Computed values

VSSe, sheet, -1% biaxial strain in its plane / PBE / largest spin moment on one atom 0.901 μB / energy relative to the unstrained cell 2.610 meV/atom / mean in-plane stress, positive in tension -1.244 N/m
MgMnSSe, isolated sheet / r2SCAN (remark: not the ground state) / largest spin moment on one atom 4.239 μB
VTaO4 (vanadium tantalum oxide) [R-3m], same cell size and shape as LuTaO4 / PBE / largest spin moment on one atom 1.957 μB
VSe2 (vanadium selenide), isolated sheet / HSEsol / largest spin moment on one atom 1.373 μB
Gd5Co2In4 intermetallic [Pbam] / PBE+U / largest spin moment on one atom 7.060 μB
FeOCl, sheet / r2SCAN (remark: not the ground state) / largest spin moment on one atom 3.890 μB
Na2CoC2O6 [P-1] / PBE+U / largest spin moment on one atom 2.750 μB
BaEu2Cu4Si16 (barium europium copper silicide) [I4/mmm] / PBE+U / largest spin moment on one atom 6.710 μB
Mn5SbO8 [R-3m] / PBE+U / largest spin moment on one atom 4.570 μB
V3Se4S2, sheet, on the lattice of Sn3Se4S2 / PBE / largest spin moment on one atom 1.524 μB
TiBr2 [Fm-3m] / r2SCAN / largest spin moment on one atom 1.680 μB
MnCoSn2O6 (manganese cobalt tin oxide) [R3], under biaxial strain of +1.5% in the (0001) plane / PBE (remark: not the ground state) / largest spin moment on one atom 4.389 μB / mean in-plane stress, positive in tension 4.617 GPa
NaFeW2O8 (sodium iron tungsten oxide) [P2/c] / r2SCAN / largest spin moment on one atom 4.140 μB [measured: ordered moment = 4.5 μB (single crystal, for Fe, 1.6 K, single-crystal neutron diffraction)]
olivine FeLiPO4 / PBEsol (remark: not the ground state) / largest spin moment on one atom 3.583 μB [measured: ordered moment = 4.09 μB (for Fe)]
FeCl2 (iron chloride) [C2/m], uniaxial strain ε = +1.5% along [010] / HSEsol (remark: not the ground state) / largest spin moment on one atom 3.638 μB [measured: unstrained FeCl2 (rhombohedral, R-3m): ordered moment = 4.5 μB (for Fe, neutron diffraction)]
In2Eu3O5F2 [I4/mmm] / PBEsol / largest spin moment on one atom 6.886 μB
MnCdSeTe [R3m], uniaxial strain ε = +2% along [0001] / PBEsol (remark: not the ground state) / largest spin moment on one atom 4.247 μB / energy relative to the unstrained cell 1.725 meV/atom / uniaxial stress, positive in tension 0.994 GPa
La2Tl2V3O10 [I4/mmm] / r2SCAN / largest spin moment on one atom 0.990 μB
Sc2TiBiO6 (scandium titanium bismuth oxide) [R3], under biaxial strain of +1.6% in the (11-20) plane / PBEsol / largest spin moment on one atom 0.321 μB / energy relative to the unstrained cell 3.541 meV/atom / mean in-plane stress, positive in tension 3.101 GPa
CsCuCoF6 (cesium copper cobalt fluoride) [Imma] / PBE+U / largest spin moment on one atom 3.150 μB
Fe4SbB3O10 [Cm] / PBE+U / largest spin moment on one atom 3.760 μB
LuCoB4 (lutetium cobalt boride) [Pbam] / PBE / largest spin moment on one atom 0.000 μB
Mn2AsPS6, isolated sheet, isotropic in-plane strain of +3% / PBEsol / largest spin moment on one atom 1.961 μB
EuCd [R-3m], on the lattice of CaCd / PBEsol / largest spin moment on one atom 6.700 μB